First-principles data

## Mn2FeGa (F-43m), (110) surface, 8.0 Å film
PBEsol+DMFT results
computed band gap E_g: 0.0 eV

## FeNbScSi₂ (C2/m)
HISS+SOC results
computed band gap E_g: 0.0 eV

## AuCs₃Ge₄ (Pmmn), (100) face, 10.7 Å thick film
HISS results
computed band gap E_g: 0.6 eV

## FeNi6 (R-3)
HSE06 results
computed band gap E_g: 0.0 eV

## AgRbF₂ (R-3m), (11-20) face, 12.3 Å thick film
HSE06 results
computed band gap E_g: 4.1 eV

## AuIrTi₄ (P4/mmm), (110) face, 8.6 Å thick film
LDA results
computed band gap E_g: 0.0 eV

## ScTaGa (P4/nmm), (100) surface, 9.7 Å film
HSE06 results
computed band gap E_g: 0.0 eV

## SnPdSc (P-62m)
WC results
computed band gap E_g: 0.0 eV

## HfCa₆Se₈ (Fm-3m)
r2SCAN0 results
computed band gap E_g: 3.8 eV

## AlW₄Se₈ (F-43m), (001) face, 15.2 Å thick film
r2SCAN+D3(BJ)+SOC results
computed band gap E_g: 0.0 eV

## V11Cr (Cmmm), (010) surface, 12.5 Å film
HSEsol results
computed band gap E_g: 0.0 eV

## PbGeSn₂Se₃Te (Amm2)
HISS results
computed band gap E_g: 0.8 eV

## SrCaNF (R3m), (11-20) surface, 7.2 Å film
HSE06 results
computed band gap E_g: 1.4 eV

## GaIr₂LaGe (P4/nmm), (100) face, 10.5 Å thick film
HISS results
computed band gap E_g: 0.0 eV

## monoclinic ZrO2 (P21/c), (110) surface, 3.6 Å film
HSE06 results
computed band gap E_g: 5.4 eV
measured: bulk ZrO2 (P21/c): band gap 5.5 eV

## Sn₂Ag₂Ca (Fmmm)
HSE06 results
computed band gap E_g: 0.0 eV

## NiIr (R-3m), (10-10) face, 6.1 Å thick film
rev-vdW-DF2 results
computed band gap E_g: 0.0 eV

## Rh₃Y₂Si (P6₃/mmc), (10-10) face, 14.2 Å thick film
HSE06 results
computed band gap E_g: 0.0 eV

## BiCuO2 (C2/m)
HSE06 results
computed band gap E_g: 1.7 eV

## RuAsTe (P2₁/c)
HSE06 results
computed band gap E_g: 1.6 eV

## Co5Ga4Al (P4/mmm), (101) surface, 8.3 Å film
HSE06 results
computed band gap E_g: 0.0 eV

## AlB₃N₂P₂ (Cm)
rev-vdW-DF2 results
computed band gap E_g: 1.7 eV

## Sc₂HfLa₆ (Immm)
PBEsol results
computed band gap E_g: 0.0 eV

## Zn₂TiMg, (110)-oriented film, thickness ≈ 9 Å
SCAN+rVV10 results
computed band gap E_g: 0.0 eV

## Ru2Co (P-6m2), (11-20) surface, 6.6 Å film
HSE06 results
computed band gap E_g: 0.0 eV

## ordered In₀.₂₅Ga₀.₇₅S (Cm)
HSE06+D3(BJ) results
computed band gap E_g: 2.3 eV

## Al₂Cu₄Ag, (100)-oriented film, film thickness ~8 Å, plane indexed on the ordered lattice
HSE06 results
computed band gap E_g: 0.0 eV

## Zn₆AgAu₈, (0001)-oriented film, film thickness ~11 Å, plane indexed on the ordered lattice, Ni replacing the outermost Au atoms
PBEsol results
computed band gap E_g: 0.0 eV

## RhSb₃S₈ (R-3m), 2D form, 2-layer slab
HSEsol results
computed band gap E_g: 0.0 eV

## HfZr2STe5 (Cm), sheet, 1 layer
HSE03 results
computed band gap E_g: 0.0 eV

## TaBa₂S₂Se₂ (I4/mmm)
HSEsol results
computed band gap E_g: 0.0 eV

## CuNiSrSi (P-6m2), (11-20) face, 4.0 Å thick film
HSE06 results
computed band gap E_g: 0.0 eV